Computed values

PW91 gives A15 Ti3Ir (space group Pm-3n) a calculated band gap of 0.00 eV. As measured, it has a band gap of 0 eV (A15, a metal, no gap).
r2SCANh predicts that CdSSeZn (space group Pmm2) (+0.8% [001] uniaxial strain) has a calculated band gap of 1.93 eV. Experimentally, Cd0.5Zn0.5S0.5Se0.5 (wurtzite, P63mc) has a band gap of 2.43 eV (film, 300 K, optical transmission).
LDA gives Ti2MoN3 (space group P-3m1) (at 1.5 GPa) a calculated band gap of 0.00 eV.
PBE predicts that D022 Ni3Ta (at 6 GPa) has a calculated band gap of 0.00 eV.
PBE gives CoNi6PtSi4 (space group Pm) (uniaxial ε_[010] = +1.6%, ε⊥ = 0) a calculated band gap of 0.00 eV.
PBEsol gives InAuAlAs3 (space group Cm) (on the lattice of InGaAlAs3) a calculated band gap of 0.00 eV.
PBEsol gives CO2 (space group P3121) a calculated band gap of 6.08 eV.
GW (G₀W₀@PBE) gives AlGaN2 (space group P3m1) a calculated band gap of 4.31 eV.
PBEsol gives Fe3Mo3Sn2 (space group Amm2) (+1.2% [001] uniaxial strain) a calculated band gap of 0.00 eV.
LDA predicts that O8Si3Sn (space group C2) has a calculated band gap of 3.11 eV.
PBE gives Cu3Pt3SbSn (space group Pmm2) a calculated band gap of 0.00 eV.
HSE06@PBE predicts that Ba4HfO12Zr3 (space group Im-3m) has a calculated band gap of 5.16 eV.
GW (G₀W₀@PBE) predicts that HfPtS2Se2 (space group P2/m) has a calculated band gap of 1.20 eV.
PBE predicts that a free-standing 2D crystal of OPb (-0.5% equibiaxial in-plane strain) has a calculated band gap of 2.60 eV.
LAK gives InLa2O6Sc (space group P21/c) a calculated band gap of 4.46 eV.
HSEsol gives CdLa2O6Ti (space group Fm-3m) a calculated band gap of 3.27 eV.
HSE06@PBE predicts that MgOTe (space group R3) has a calculated band gap of 0.81 eV.
PBE gives CoF4Fe (space group Cmmm) (-0.8% [010] uniaxial strain) a calculated band gap of 0.00 eV.
GW (G₀W₀@PBE) predicts that GaS (space group R-3m) has a calculated band gap of 2.43 eV. When GaS (3-layer polytype, R-3m) is measured, the band gap is 2.55 eV (film, room-temperature photoluminescence).
WC predicts that Al3MoTi4 (space group Cm) ((100) biaxial strain, ε = -3%) has a calculated band gap of 0.00 eV.
HSE06@PBE predicts that alpha-alane (AlH3) (uniaxial ε_[0001] = +2%, ε⊥ = 0) has a calculated band gap of 3.00 eV. In experiments on unstrained AlH3 (R-3c), the optical gap is 3.72 eV (powder, UV-vis diffuse reflectance absorption edge).
PBEsol gives BiGaAsSb (space group R3m) a calculated band gap of 0.00 eV.
LDA predicts that Pt5S7Se3 (space group P3m1) (ordered, space group P3m1, 30% unlike pairs) has a calculated band gap of 0.00 eV.
HSE06@PBE gives CsF3Tl (space group Fm-3m) a calculated band gap of 3.33 eV.
PBE0@PBE predicts that Ga2InP3 (space group I-4m2) has a calculated band gap of 2.63 eV.
PBEsol predicts that Ge2HfO8Zr (space group C222) (in the HfZrMo2O8 lattice) has a calculated band gap of 2.27 eV.
r2SCAN gives N7V6Zr (space group R-3) a calculated band gap of 0.00 eV.
optB88-vdW gives CCrNTi (space group R3m) ((0001) biaxial strain, ε = -3%) a calculated band gap of 0.00 eV.
revPBE gives Mo3Si (space group Pm-3n) (on the lattice of Cr3Si) a calculated band gap of 0.00 eV.
HSE06@PBE gives S3Te2Zn5 (space group C2) (+3% [010] uniaxial strain) a calculated band gap of 2.44 eV.
revTPSS predicts that Al2TeSe (space group R3m) (+0.75% shear strain between [11-20] and [0001]) has a calculated band gap of 1.03 eV.
GW (G₀W₀@PBE) gives 4H-SZn (space group P63mc) (initial space group P63mc, form 1) a calculated band gap of 3.12 eV. As measured, it has a band gap of 3.85 eV (4H).